Calculated properties

Crystal & Symmetry & measured & Method & Remark & Result \\
\hline
NiSc$_2$Si$_2$ & Immm, #71 & - & DFT (r2SCAN) & - & bulk modulus B 123 GPa \\
Ti$_3$Ga$_2$K$_2$O$_{10}$ & R3, #146 & - & DFT (r2SCAN) & - & cell volume per atom 12.1 Å3/atom \\
ZrNCl & P4/nmm & ZrNCl (R-3m): volume = 17.29 Å³/atom (diffraction) & r²SCAN+rVV10 & - & cell volume per atom 16.8 Å3/atom \\
NaCr2F6 & P1 & - & r²SCAN+U & - & computed direct band gap 0.98 eV \\
V$_2$SiO$_4$ & Fd$\bar{3}$m, #227 & - & r²SCAN+U & - & ρ 4.61 g/cm³ \\
rock-salt MnO & - & formation enthalpy = -384.9 kJ/mol (298 K) & hybrid DFT (HSE06) & - & E$_{form}$ -1.89 eV per atom \\
NaNO2 & C2/c & NaNO2 (phase not stated): optical gap = 3.14 eV (single crystal, 298 K, approximate value, ferroelectric phase, intrinsic absorption edge) & DFT (r2SCAN) & - & computed bandgap energy 2.92 eV \\
PmLaO$_3$ & Cm, #8 & - & DFT (r2SCAN) & 4f moments left out & total magnetic moment per atom 0.00 μ_B/atom \\
Sr2CoO4 & I4/mmm & - & r²SCAN+rVV10 & the magnetic order is undecided & total magnetic moment per atom 0.29 μ_B/atom \\
RbMnFeS3 & C2221 & - & DFT (r2SCAN) & - & ρ 3.49 g/cm³; energy above the convex hull of competing phases 56 meV atom⁻¹; cohesive energy per atom 3.94 eV per atom \\
OsVSi & P6$_3$/mmc, #194 & - & DFT (PBE) & - & ρ 11.14 g/cm³; cohesive energy per atom 6.44 eV per atom; Fermi-level density of states 0.77 per eV per atom \\
Zn$_3$Lu & Pnma, #62 & - & DFT (r2SCAN) & - & ρ 8.98 g/cm³; energy above the convex hull of competing phases -10 meV atom⁻¹; cohesive energy per atom 2.56 eV per atom; Fermi-level density of states 0.38 per eV per atom \\
BeCu$_4$Se$_4$ & P$\bar{4}$2m, #111 & - & DFT (r2SCAN) & - & cell volume per atom 17.9 Å3/atom \\
Ba2MnRuO6 & R-3m & - & DFT (r2SCAN) & - & cell volume per atom 13.7 Å3/atom \\
NaCrN2 & I-42d & - & r²SCAN+rVV10 & - & cell volume per atom 13.0 Å3/atom \\
BiTl$_2$SrBa$_4$ & I4/mcm, #140 & - & DFT (PBEsol) & - & ρ 6.53 g/cm³; Fermi-level density of states 1.01 per eV per atom \\
Ti$_2$CrLiO$_6$ & R3, #146 & - & DFT (r2SCAN) & - & shear modulus 97 GPa; E 245 GPa \\
SrBaB$_4$C$_4$ & I422, #97 & - & hybrid DFT (HSE06) & - & computed direct band gap 1.16 eV \\
SbCCl$_9$ & R3, #146 & - & r²SCAN+D4 & - & cell volume per atom 29.5 Å3/atom \\
VCrLa$_2$O$_6$ & P2$_1$/c, #14 & - & r²SCAN+U & - & ρ 6.61 g/cm³; energy above the convex hull of competing phases 0 meV atom⁻¹ \\
NbTeCl$_3$ & P$\bar{1}$, #2 & - & hybrid DFT (HSE06) & - & computed direct band gap 2.07 eV \\
TlRb$_5$O$_4$ & P2$_1$2$_1$2, #18 & - & DFT (r2SCAN) & - & E$_{form}$ -1.16 eV per atom \\
OsScCa$_2$O$_6$ & P2$_1$/c, #14 & - & DFT (r2SCAN) & - & max. AM spin splitting 0.08 eV; avg. altermagnetic splitting ΔE$_{avg}$ 0.017 eV; stabilization energy of the best altermagnetic state over the best non-altermagnetic state 1.3 meV per magnetic atom \\
MnBiS$_2$Br & C2/m, #12 & - & DFT (r2SCAN) & - & cell volume per atom 23.8 Å3/atom \\